Task: estimate the r2SCAN+D4 result for Mg4ZnO5 (R3m).
Answer: volume 12 Å³/atom

Task: estimate the MACE-MPA-0 (machine-learned potential) result for Cu3Ti5 (P4/mmm).
Answer: volume 15 Å³/atom

Q: What does SevenNet-0 (machine-learned potential) give for CsSrF3 (R-3c)?
A: The volume is 22 Å³/atom.

Q: What does r2SCAN+SOC give for Ta3Mo2Rh (P4/mmm)?
A: The volume is 16 Å³/atom.

Task: estimate the HSE result for Cu3Ir2Pt (P-6m2) ((0001)-plane biaxial strain: +0.75%).
Answer: volume 14 Å³/atom

Task: estimate the r²SCAN result for As2Ga3In3Sb4 (Pmm2).
Answer: volume 30 Å³/atom

Task: estimate the r2SCAN+SOC result for N3Nb2Zr (P-6m2).
Answer: volume 11 Å³/atom

Q: What does PET-OMat-S (machine-learned potential) give for MnCo2Sn3 (Cmmm)?
A: The volume is 18 Å³/atom.

As measured, MnSb2O6 (P-31m) has a volume of 12.16 Å³/atom (298 K, diffraction).
Q: What does PET-OMat-S (machine-learned potential) give for manganese antimonate (P-31m)?
A: The volume is 13 Å³/atom.

Q: What does r²SCAN give for Y2CuAu (Fm-3m)?
A: The volume is 22 Å³/atom.

Q: What does r²SCAN give for AlBeInSe4 (I-4)?
A: The volume is 24 Å³/atom.

Task: estimate the r2SCAN+D3(BJ) result for CsCl-type rhodium aluminide.
Answer: volume 13 Å³/atom

Q: What does HSE give for InMg2SnSr (Fmm2)?
A: The volume is 28 Å³/atom.

Q: What does GGA-PBEsol give for Ir2TaTi3 (Cmmm)?
A: The volume is 15 Å³/atom.

Task: estimate the PBEsol+D3 result for Li2MgZnH6 (R3) (at 6 GPa).
Answer: volume 8 Å³/atom

Q: What does LAK give for Br2ClInMg (P4/mmm) (+1% axial strain in the [110] direction)?
A: The volume is 29 Å³/atom.

Q: What does r²SCAN give for Cd2Mg2S3Se (Pmm2) (at 1 gigapascals)?
A: The volume is 24 Å³/atom.

Task: estimate the AM05 result for Ga4AsP2Sb (I-4).
Answer: volume 23 Å³/atom

Q: What does HSE give for SSeTe2Zn4 (P3m1)?
A: The volume is 25 Å³/atom.

In the lab, AgCNS (C2/c) shows a volume of 17.71 Å³/atom (diffraction).
Q: What does r²SCAN give for AgCNS (R3m)?
A: The volume is 23 Å³/atom.

Task: estimate the BEEF-vdW result for CGeSn2 (Fmm2).
Answer: volume 27 Å³/atom

Task: estimate the r2SCAN+rVV10 result for AlHO3Sr2 (I4mm) ((110)-plane biaxial strain: +3%).
Answer: volume 13 Å³/atom

Q: What does HSE give for SnHg2ZnTe4 (R3m)?
A: The volume is 36 Å³/atom.

Q: What does DFT-LDA give for BrFOSn2 (Cmme)?
A: The volume is 19 Å³/atom.